Computed values

* anatase HfO2 in #141, -1% biaxial strain in the (001) plane: vdW-DF volume 14 Å³/atom; vs measured: unstrained HfO2 (P21/c): volume 11.53 Å³/atom (diffraction)